DFT results

cubic B₆Ba in Pm3̄m, No. 221 by PET-MAD-S 1.6 (machine-learned potential) => formation enthalpy -0.5 eV per atom [expt.: formation enthalpy -79.6 kcal/mol (298 K)]
YSc2InN4 in R-3m by PBEsol => elastic constant C13 98.67 GPa, elastic constant C33 368.8 GPa, elastic constant C44 105.4 GPa, VRH Poisson's ratio 0.241, vL (polycrystal) 7.718 km s⁻¹, transverse wave speed cT in a polycrystalline solid 4.510 km s⁻¹
Nb2RhCoAl4 in R-3m, at 12 GPa by WC => largest atomic spin magnetic moment 1.208 μB
tetragonal Ba₂HfO₆Pb in P4/mmm, No. 123, uniaxial [001] strain of +2.4% by PET-OMAD-S+D3(BJ) (machine-learned potential) => V/N 15 Å³/atom
tetragonal AgNaO in P4/mmm, No. 123 by PBEsol => formation enthalpy -0.7 eV per atom
tetragonal AlLa₂S₆Sc in P4/mmm, No. 123 by PBEsol => formation enthalpy -1.6 eV per atom
SbVSe4 in P-6m2, +1% biaxial strain in the (11-20) plane by LDA => calculated VBM–CBM gap 0.0 eV
rhombohedral Al₄Sn in R3̄m, No. 166 by PBE => average DOS within approximately ±0.2 eV of the Fermi level 0.440 states/eV per atom
rhombohedral CHfNZr in R3m, No. 160, ε_biax = -1.5% in the (0001) plane by PBEsol => average DOS within approximately ±0.2 eV of the Fermi level 0.243 states/eV per atom, Fermi velocity averaged over the Fermi surface 8.416 10⁵ m/s, ΔE vs. the undeformed cell 9.334 meV per atom, average of the two in-plane principal stresses (tension taken as positive) -8.505 GPa
orthorhombic CoFe₂Ni in Pmm2, No. 25, under +1.2% shear between [001] and [010] by PBEsol => average DOS within approximately ±0.4 eV of the Fermi level 1.132 states/eV per atom, spin polarisation in the vicinity of the Fermi level -23.00 %, largest atomic spin magnetic moment 2.464 μB, ΔE vs. the undeformed cell 0.155 meV per atom, shearing stress 0.384 GPa
Si2GeO6 in C2, +1.6% biaxial strain in the (010) plane by GW (G0W0@PBE) => calculated Eg (direct) 7.813 eV
tetragonal InNaS in P4/mmm, No. 123 by SevenNet-0 (machine-learned potential) => lowest ω_opt(Γ) (< 0 if imaginary) -60.67 cm⁻¹
monoclinic LaO₈ScTa₂ in Cm, No. 8, ε_biax = +2% in the (001) plane by PBEsol => largest La–ligand distance in the first coordination shell 2.697 Å, out-of-plane strain normal to (001) -1.044 %
hexagonal AlB₂ in P6/mmm, No. 191 by PBE => lowest ω_opt(Γ) (< 0 if imaginary) 287.5 cm⁻¹
tetragonal O₄Pd₂V in P4₂/mbc, No. 135 by r2SCAN => total magnetic moment per atom 0.0 μ_B/atom
tetragonal HfO₂ in P4₂/nmc, No. 137 by LDA => V/N 11 Å³/atom [expt.: HfO2 (P21/c): volume 11.53 Å³/atom (diffraction)]